Simulation summary

r2SCAN+D3(BJ) run on TiMoS3Se in P3m1, trigonal, under uniaxial strain of +0.75% in the [11-20] direction finished: DOS within ~0.2 eV of EF = 0.357 states/eV per atom, total energy per atom referenced to zero strain = 0.553 meV atom⁻¹, stress along the uniaxial loading direction (positive for tension) = 1.201 GPa
r2SCAN run on LiYSe2 in I4_1/amd, tetragonal, lattice parameters set to LiYS2 values (remark: without LO-TO splitting) finished: top zone-centre optical mode = 256 cm⁻¹
HSE06 run on MgYScPd2 in I-4m2, tetragonal finished: V/N = 21.2 Å³/atom
PET-MAD-S 1.6 (machine-learned potential) run on Ta3PdZn2 in P4/mmm, tetragonal finished: V/N = 16.0 Å³/atom
HSE06 run on CaO, biaxial ε∥ = +1.6%, (111) plane finished: calculated Eg^dir = 5.637 eV; vs measured: unstrained CaO (Fm-3m): smallest direct gap = 7.08 eV (assigned to Γ though others put the least direct gap at X, at an unstated temperature)
HSE06 run on TaVB4 in P6/mmm finished: DOS within ~0.2 eV of EF = 0.262 states/eV per atom
r2SCAN+D3(BJ)-ATM run on Cs2Rb2NaLi3S4 in Fmm2, orthorhombic finished: mean high-frequency relative permittivity = 3.603, polarization-averaged long-wavelength refractive index = 1.898
vdW-DF2 run on MgCd2SeSTe in Cm, monoclinic, biaxial ε∥ = +2%, (001) plane finished: total energy per atom referenced to zero strain = 3.571 meV atom⁻¹, mean biaxial stress (tension positive) = 0.959 GPa
HSE12s run on ordered Si0.5Ge0.125Sn0.375 in P2, monoclinic, under uniaxial strain of +1.2% in the [001] direction finished: V/N = 25.5 Å³/atom
MACE-MPA-0 (machine-learned potential) run on Mg2ScAu in F-43m finished: formation enthalpy = -0.41 eV atom⁻¹
HISS run on Sn3SeS2 in C2/m, monoclinic finished: V/N = 25.1 Å³/atom
PBEsol run on thortveitite-type In2Ge2O7 in C2/m, +2.4% shear strain between [100] and [010] finished: total energy per atom referenced to zero strain = 1.120 meV atom⁻¹, shear component of the stress tensor = 1.148 GPa